DFT results

Q: What does LDA give for inverse perovskite barium lithium fluoride?
A: The calculated smallest direct gap is 6.635 eV.
Experimentally, it has an optical gap of 10.08 eV (single crystal, VUV absorption edge).

Q: What does optB88-vdW give for WMoSSe3 (space group P3m1)?
A: The calculated smallest direct gap is 1.026 eV.